HSEsol gives Fe2BiGdO6 (Pmn2_1) a cell volume per atom of 11.4 Å³ per atom.
Experimentally, SnO2 (P42/mnm) has a volume of 11.92 Å³/atom (diffraction). HSE06 gives pyrite-type SnO2 (Pa-3) a cell volume per atom of 11.0 Å³ per atom.